When the tetragonal Rb$_{2}$TeAt$_{6}$ (101) surface in I4/m (13.5 Å slab) is calculated with hybrid DFT (HSE06), the γ$_{surf}$ is 0.04 J m-2.
We ran DD-r²SCANH on the Pd$_\text{Zn}$ defect in monoclinic ZnV$_{2}$O$_{6}$ (zinc metavanadate) in C2 (1/4 substitution) (remark: doubtful: this method may have relaxed the cell to another structure than the given one) and found that its calculated max. energy gap near E$_{F}$ is 3.365 eV and its calculated gap between the highest occupied and lowest unoccupied levels is 3.365 eV. When undoped ZnV2O6 (C2/m) is measured, the band gap is 2.09 eV (powder, diffuse reflectance).
When the rhombohedral Pb$_{3}$Mg$_{2}$S$_{3}$Se$_{2}$ (11$\bar{2}$0) surface in R3m (4.0 Å slab) is calculated with hybrid DFT (HSE06), the ionisation energy is 5.76 eV.
When the As$_\text{Si}$ defect (site 2 of 2) in hexagonal Mg$_{2}$Si (magnesium silicide) in P$\bar{6}$2m (1/18 substitution) is calculated with optB88-vdW, the N(E) within ~0.4 eV of E$_{F}$ is 0.222 states/eV per atom.